Computed values

Within vdW-DF2, a monoclinic NiCoSi2(0 0 1) slab (P2_1, No. 4) (13.3 Å thick layer) is found to have a calculated band gap of 0.0 eV. La2Au6Al (P-3m1) was studied in WC (remark: doubtful: it includes the strain energy of another functional's geometry), where its ΔE_f equals -0.7 eV atom⁻¹. MgCd2STe2 (Cm) was studied in DFT-HSE06, where its shortest interatomic contact equals 2.440 Å. Within DFT-r2SCAN, scheelite-type LuVO4 (I41/a) is found to have a V/N of 11 A^3/atom. In experiments on LuVO4 (I41/amd), the volume is 12.80 Å³/atom (298 K, diffraction).